hexagonal chromium disilicide [P6$_4$22, #181], P = 4.5 GPa by GW (G0W0 from PBE) => calculated electronic band gap 0.5 eV [lab value: CrSi2 (P6222) at ambient pressure: band gap = 0.35 eV]
cubic Li$_3$PbGaTe$_4$ [P-43m, #215] by GW (G0W0 from PBE) => calculated electronic band gap 0.9 eV
Sn2Ge2Se3Te [Pm] by rev-vdW-DF2 => distance from tin to the closest atom in its first coordination shell 2.796 Å, first-shell Sn bond distance (max.) 3.488 Å
ordered W$_{0.5}$Mo$_{0.5}$S$_2$, ultrathin sheet by LDA => ionisation energy 6.0 eV
cubic perovskite cesium strontium trifluoride by PBE (remark: doubtful) => hole eff. mass (directional harmonic avg.) 1.591 m0
orthorhombic TaMoW$_2$ [Pmmm, #47] by PBEsol => transverse sound velocity v$_t$ of the polycrystalline aggregate 2.788 km s⁻¹, θ$_D$ from the mean sound velocity 368.1 K
carbon, ultrathin sheet by PBEsol (remark: without LO-TO splitting) => maximum zone-center phonon frequency (no LO-TO splitting) 1590 cm-1
GeSiO4 [C2/m], at 1.5 GPa by HSE06@PBE => calculated electronic band gap 5.0 eV
zinc-blende gallium monoarsenide, shear strain of +4.5% between the [110] and [001] directions by PBEsol (remark: without LO-TO splitting) => maximum zone-center phonon frequency (no LO-TO splitting) 273 cm-1 [lab value: unstrained GaAs (F-43m): highest zone-centre phonon = 269 cm⁻¹ (far-infrared ellipsometry)]
cubic Ba$_2$YPaO$_6$ [Fm-3m, #225], P = 2.5 GPa by r²SCAN => unit-cell parameter a 8.744 Å, theoretical density 6.862 g/cm³, average nearest-neighbour interatomic distance 2.350 Å [lab value: Ba2YPaO6 (Fm-3m) at ambient pressure: a = 8.718 Å (X-ray powder camera)]
AgLaNb2O7 [I-4m2] by PBEsol => calculated electronic band gap 0.9 eV
trigonal InB$_5$As$_2$Sb$_4$ [P3m1, #156] by PET-MAD-S 1.6 (machine-learned potential) => V/N 19 A^3/atom
rhombohedral ordered In$_{0.5}$Ga$_{0.5}$N [R3m, #160] by HSE06@PBE => calculated electronic band gap 1.2 eV [lab value: In0.5Ga0.5N (alloy, wurtzite, P63mc): band gap = 1.75 eV (film, 295 K, optical absorption)]
Li2CrI6O18 [P3] by PBE+U => magnetic moment per atom 0.1 Bohr magnetons per atom
beta-indium triiodide by PBE0 => calculated electronic band gap 3.6 eV [lab value: band gap = 2.71 eV (powder, diffuse reflectance)]
ZrSnS$_4$, ultrathin sheet by PET-MAD-S 1.6 (machine-learned potential) (remark: without LO-TO splitting) => maximum zone-center phonon frequency (no LO-TO splitting) 352 cm-1
monoclinic TaW$_6$Mo [P2/m, #10], (001) biaxial strain, ε = -2% by PBE => near-Fermi-level density of states (DOS, window half-width ≈ 0.2 eV) 0.414 states/eV per atom, total energy per atom referenced to zero strain 20.14 meV/atom, mean in-plane stress (negative in compression) -10.42 GPa
orthorhombic dicobalt phosphide [Pnma, #62], -1.5% uniaxial strain parallel to [001] by PBEsol => total energy per atom referenced to zero strain 2.238 meV/atom, axial stress under uniaxial loading (tensile positive) -4.552 GPa
monoclinic thallium tetrachlorozincate [P2$_1$, #4], fixed Tl$_2$ZnBr$_4$ cell by HSE06@PBE => calculated lowest direct bandgap 4.915 eV
monoclinic Tl$_2$SnTe$_3$ [C2/m, #12] by HSE06@PBE (remark: doubtful: the step to a band edge, which was taken from another method's bands, may not hold here) => calculated lowest direct bandgap 0.490 eV
rhombohedral Ta$_4$Mo$_2$RuCo [R-3m, #166], (0001) biaxial strain, ε = -1% by MACE-MPA-0 (machine-learned potential) => total energy per atom referenced to zero strain 4.277 meV/atom, mean in-plane stress (negative in compression) -4.329 GPa
Mn3Co2Ni [P4/mmm] by PBEsol => V/N 11 A^3/atom
trigonal CrFeAs$_2$ [P-3m1, #164], (0001) biaxial strain, ε = +0.5% by MACE-MPA-0 (machine-learned potential) (remark: doubtful: it relaxed to a cell whose proportions differ from the given one's by over 8%) => total energy per atom referenced to zero strain 0.124 meV/atom, mean in-plane stress (negative in compression) 0.259 GPa
tetragonal Mg$_6$CdSn [P4/mmm, #123] by LDA (remark: doubtful: the cell isn't fully relaxed) => V/N 22 A^3/atom